Simulation summary

Q: What does DFT-PBEsol give for germanium(IV) selenide in I-42d (-3% biaxial strain in the (110) plane)?
A: The ε_s is 12.0.

Q: What does TASK give for NaInTe2 in I-42d?
A: The electron effective mass m* is 0.52 mₑ.

Task: estimate the SOGGA result for Mg2HgZnSeTe3 in Cm.
Answer: calculated E_gap 0.47 eV

Task: estimate the HISS result for Re3N in P-6m2.
Answer: average volume per atom 11.9 Å^3/atom

Task: estimate the DFT-HSE06 result for Rb2TlNO4 in Imm2.
Answer: calculated E_gap 4.31 eV

Task: estimate the DFT-PBEsol result for TaZrMo2P4 in Pmm2.
Answer: Debye temperature from elastic wave velocities 526.0 K

Q: What does DFT-PBEsol give for Co2Ni3Ag in P4/mmm (+0.75% biaxial strain in the (001) plane) (remark: without LO-TO splitting)?
A: The ω_max(Γ) is 276 cm-1.

Q: What does mBEEF give for NaCa2AsO in P4/mmm?
A: The reciprocal of the direction-averaged inverse hole effective mass is 0.275 mₑ.

Task: estimate the DFT-HSE06 result for tetragonal manganese mononitride (-1.5% uniaxial strain along [110]).
Answer: electronic density of states near the Fermi level (within about 0.4 eV) 0.203 states/eV per atom, maximum local spin moment 3.732 Bohr magnetons, total energy per atom referenced to zero strain 2.129 meV/atom and uniaxial stress σ (positive in tension) -4.140 GPa
Measurements on unstrained MnN (theta-MnN, tetragonally distorted NaCl type, I4/mmm) find an ordered moment of 3.3 μB (for Mn, 300 K, neutron powder diffraction).

Task: estimate the DFT-HSE06 result for Li2GeTe3 in Imm2.
Answer: enthalpy of formation -0.60 eV/atom

Q: What does GFN1-xTB (tight binding) give for InGa4BAs6 in P3m1?
A: The C44 is 22.04 GPa, the Poisson's ratio (Hill) is 0.324, the estimated Vickers hardness (empirical correlation) is 4.093 GPa, the polycrystalline longitudinal elastic wave velocity v_l is 4.434 km s⁻¹, the transverse acoustic velocity v_T in polycrystalline form is 2.262 km s⁻¹ and the Debye temperature from elastic wave velocities is 268.1 K.

Q: What does MACE-MPA-0 (machine-learned potential) give for Ti5Ru3 in P4/mmm (remark: without LO-TO splitting)?
A: The ω_max(Γ) is 313 cm-1.

Q: What does DFT-HSE06 give for Cd3HgBe2Te6 in P3m1?
A: The calculated E_gap is 1.32 eV.

Q: What does PET-OMat-S (machine-learned potential) give for AgMnO2 in C2/m (+2% biaxial strain in the (100) plane, other dimensions held) (remark: not the ground state)?
A: The lowest zone-center optical phonon frequency (negative if imaginary) is 89.01 cm-1.

Q: What does DD-r²SCANH give for Rb2ZnI3Cl in Immm?
A: The calculated direct band gap is 3.977 eV.

Q: What does DFT (LDA) give for CuGaSnTe4 in I-4 (remark: without LO-TO splitting)?
A: The ω_max(Γ) is 206 cm-1.

Q: What does DFT (LDA) give for Sc2PbSb in R-3m?
A: The average volume per atom is 24.3 Å^3/atom.

Q: What does optB86b-vdW give for Li3Zn in P-6m2?
A: The average volume per atom is 17.4 Å^3/atom.

Task: estimate the DFT-r2SCAN result for Sr2NbO4 in I4/mmm (at 20 GPa).
Answer: relative volume variation -10.46 %

Task: estimate the PET-OMat-S (machine-learned potential) result for Mg4SSe2Te in P-4m2.
Answer: lowest zone-center optical phonon frequency (negative if imaginary) 49.23 cm-1

Q: What does DFT-HSE06 give for Ruddlesden-Popper Sr3Fe2O6 (+3% shear strain between [001] and [110]) (remark: not the ground state)?
A: The net magnetization is 0.91 μB/atom.

Task: estimate the rMGGAC result for La2MnZnN in P4/mmm.
Answer: calculated E_gap 0.00 eV

Task: estimate the DFT-r2SCAN result for CaLaIr in P3m1.
Answer: D_calc 6.177 g cm⁻³, mean nearest-neighbor separation 2.821 Å, length of lattice vector a 4.167 Å, c-axis length 6.635 Å and average nearest-neighbor distance at the 3-coordinate Ca site 2.894 Å

Task: estimate the DFT-r2SCAN result for Sc4Pd4Ag3Au in Imm2.
Answer: electronic density of states near the Fermi level (within about 0.4 eV) 0.511 states/eV per atom, ω_max(Γ) of the simulation cell 240.9 cm-1 and formation energy referenced to the I4mm phases of ScPdAg and ScPdAu -4.563 meV/atom

Task: estimate the DFT-r2SCAN result for Sc2AsO2 in I4/mmm.
Answer: lowest zone-center optical phonon frequency (negative if imaginary) 47.42 cm-1

Task: estimate the r²SCAN+SOC result for Zr3In in P6_3/mmc.
Answer: electronic density of states near the Fermi level (within about 0.2 eV) 0.891 states/eV per atom

Q: What does PET-MAD-S 1.6 (machine-learned potential) give for In2AlNAs2 in P3m1?
A: The lowest zone-center optical phonon frequency (negative if imaginary) is 51.12 cm-1.

Q: What does DFT-PBEsol give for TaV3 in Fm-3m?
A: The enthalpy of formation is 0.05 eV/atom.

Q: What does AM05 give for B20 nickel monosilicide in P2_13 (+2.4% uniaxial strain along [111])?
A: The average volume per atom is 11.2 Å^3/atom.
In the lab, unstrained NiSi (Pnma) shows a volume of 12.15 Å³/atom (diffraction).

Task: estimate the DFT-r2SCAN result for Rb2NaAgTiSe4 in C222 (at 2 GPa) (remark: without LO-TO splitting).
Answer: ω_max(Γ) 342 cm-1

Q: What does DFT-HSE06 give for sodium hydroselenide in P2_1/m?
A: The calculated direct band gap is 3.520 eV.

Q: What does r²SCAN+rVV10 give for TiNi2 in Fd-3m?
A: The average volume per atom is 12.1 Å^3/atom.